DFT results

r-BN (R3m) by GLLB-SC → calculated band gap 6.94 eV [observed: optical gap = 5.95 eV (3-layer polytype, 8 K, micro-photoluminescence)]
titanium nickel silicide TiNiSi (F-43m), (110) surface plane, film thickness 7.8 Å by SevenNet-l3i5 (machine-learned potential) → surface energy 1.90 J/m²
hexagonal Fe3Ge(0001) slab, film thickness 4.2 Å by PBE → density of states within about 0.2 eV of the Fermi level 1.015 states/eV per atom, spin polarisation near the Fermi level -42.19 %, largest spin moment on one atom 2.241 μB
HfTiN (Cmmm), (010) surface, 11.2 Å film by r²SCAN+rVV10 → calculated band gap 0.00 eV
ZrSSe (P3m1), Sb replacing Se (Sb(Se)), 1 in every 9 substituted by PBE+D3(BJ) → lattice constant a 3.671 Å, lattice constant c 5.913 Å, mean distance from the doped site to its 3 nearest neighbours 2.961 Å, change in volume per atom -0.419 %
NaSbTe2 (P3m1) by PBEsol → calculated band gap 0.44 eV [observed: NaSbTe2 (alloy, Fm-3m): band gap = 0.47 eV]
cobalt silicide CoSi2, (111)-oriented film, approx. thickness 9 Å, Ti instead of the outermost Si by PBE → density of states within about 0.2 eV of the Fermi level 0.918 states/eV per atom
MgZnO2 (P3m1), neutral Zn vacancy (site 1 of 3), 48-atom cell by optB88-vdW (remark: doubtful: the moment doesn't fit the electron count, so bands are partly filled on this k-mesh) → net spin moment of the cell 1.774 μB, largest spin moment on one atom 0.164 μB